| Compound | Symmetry | Case | Functional | Remark | Result | measured |
|---|---|---|---|---|---|---|
| In2Si2S3O3 | P1 | uniaxially strained by -2% along [001] | PET-MAD-S 1.6 (machine-learned potential) | - | frequency of the lowest Γ-point optical mode (negative values denote imaginary frequencies) 61.23 cm^-1 | - |
| La2Ag2O5 | C2/m | at 8 GPa | rev-vdW-DF2 | - | electronic density of states near the Fermi level (within about 0.2 eV) 0.277 states/eV per atom | - |
| CuAuSn | I4/mmm | (001) plane strained biaxially by +0.5% | PBEsol | - | V/N 18 Å3/atom | - |
| AlGaTe3 | Cc | - | r2SCAN | doubtful | εs 11 | - |
| HfSiGe2O8 | Pmmm | - | HSE06 | - | theoretical Eg (direct) 3.377 eV | - |
| NaBiSn2O6 | R3 | - | HSE06 | without LO-TO splitting | maximum zone-center phonon frequency (no LO-TO splitting) 752 cm^-1 | - |
| RbScTe2 | P63/mmc | +1.6% (0001) biaxial strain, out-of-plane dimension fixed | EV93 | - | average high-frequency dielectric constant 7.080; orientationally averaged refractive index in the long-wavelength limit 2.661 | - |
| AuCu2SbS4 | I-42m | uniaxially strained by +1% along [001] | HSEsol | doubtful | theoretical band gap 0.5 eV | - |
| Al2WO6 | P-31m | -1.2% biaxial strain in the (0001) plane | r2SCAN | - | V/N 9 Å3/atom | - |
| WMo2 | P-1 | -3% biaxial strain in the (010) plane | MVS | - | electronic density of states near the Fermi level (within about 0.2 eV) 0.521 states/eV per atom | - |
| Cs2SeF2BrCl3 | Fmm2 | - | PBEsol | doubtful | orientationally averaged effective hole mass (harmonic average) 1.970 m0 | - |
| PdCu2 | C2/m | uniaxially strained by +1.2% along [100] | r2SCAN | - | V/N 13 Å3/atom | - |
| Mg2PdO4 | Cmmm | - | HSE06 | - | theoretical band gap 3.5 eV | - |
| Ag2AsPN4 | I-4 | - | r2SCAN | - | maximum zone-centre phonon frequency ω_max of the modelled cell 981.4 cm^-1; energy of mixing ΔE_mix (reference states: AgPN2 and AgAsN2, both in space group I-42d) 4.759 meV/atom | - |
| Lu2TeSeH2 | P-6m2 | 1 + 1 superlattice | PBEsol | doubtful | average high-frequency dielectric constant 10.82; orientationally averaged refractive index in the long-wavelength limit 3.290 | - |
| Hf2N2S | P-3m1 | - | PBEsol | - | theoretical band gap 0.8 eV | - |
| In3GaSe2S2 | R3m | +1% biaxial strain in the (0001) plane | PET-OMat-S+D3(BJ) (machine-learned potential) | without LO-TO splitting | maximum zone-center phonon frequency (no LO-TO splitting) 279 cm^-1 | - |
| MoNi5 | Cmmm | at 2 GPa | HSE06 | - | electronic density of states near the Fermi level (within about 0.2 eV) 0.449 states/eV per atom | - |
| Pb2SSe | C2/m | -2% biaxial strain in the (001) plane | PBEsol | without LO-TO splitting | maximum zone-center phonon frequency (no LO-TO splitting) 214 cm^-1 | - |
| chalcopyrite zinc silicon phosphide | I-42d | - | r2SCAN | - | εs 11 | static permittivity = 11.52 (average over crystal directions) |
| LiYS2 | P3m1 | - | PBEsol | - | second-order elastic constant C13 24.07 GPa; second-order elastic constant C33 77.93 GPa; second-order elastic constant C44 2.78 GPa; VRH Poisson's ratio 0.365 | - |
| Ca2AgIn | P4/mmm | - | PET-MAD-S 1.6 (machine-learned potential) | without LO-TO splitting | maximum zone-center phonon frequency (no LO-TO splitting) 175 cm^-1 | - |
| Li3Tl2Br5 | C2/m | (001) plane strained biaxially by +0.5% | PBEsol | - | εs 15 | - |
| Cu2HgSiSe2Te2 | C2 | - | PBEsol | doubtful: differences from other cells or methods may come from unequal k-meshes, smearings or other settings; without LO-TO splitting | maximum zone-center phonon frequency (no LO-TO splitting) 378 cm^-1 | - |